BEEF-vdW run on V3Co4Zn (R-3m), at the lattice parameters of Ti3Co4Zn finished: total magnetic moment per atom = 0.6 μB per atom
DFT (r2SCAN) run on Sc5FeTe6 (P-31m) finished: total magnetic moment per atom = 0.2 μB per atom
DFT (r2SCAN) run on L10 MnPd finished: total magnetic moment per atom = 0.0 μB per atom
DFT (LDA) run on Ir2Ni (P-3m1), [11-20] axis strained uniaxially by +2% finished: total magnetic moment per atom = 0.0 μB per atom
AM05 run on ZnRhF6 (R-3) finished: total magnetic moment per atom = 0.1 μB per atom
SCAN run on HfCo3 (Pm-3m), at the lattice parameters of HfIr3 finished: total magnetic moment per atom = 0.7 μB per atom [experimental value: unstrained HfCo3 (C15, Fd-3m): saturation moment per atom = 0.09 μB]
AM05 run on LuMnNiGe2 (I-4m2) finished: total magnetic moment per atom = 0.3 μB per atom
r2SCAN+D3(BJ) run on Ba2SrRuO6 (I4/m), -1.5% (001) biaxial strain (remark: not the ground state) finished: total magnetic moment per atom = 0.2 μB per atom
DFT (PBEsol) run on Ta2Ti2MoP5 (P-6m2) finished: total magnetic moment per atom = 0.1 μB per atom
r2SCAN+rVV10 run on cubic perovskite SrFeO3 (Pm-3m) finished: total magnetic moment per atom = 0.8 μB per atom [experimental value: saturation moment per atom = 0.7 μB (in a saturating field, 4 K, pulsed-field magnetization along [111])]
PBE0 run on Ba2GdSbO6 (Fm-3m) finished: total magnetic moment per atom = 0.7 μB per atom
DFT (r2SCAN) run on Rb2LiMoF6 (Fm-3m), on the lattice of K2LiMoF6 finished: total magnetic moment per atom = 0.3 μB per atom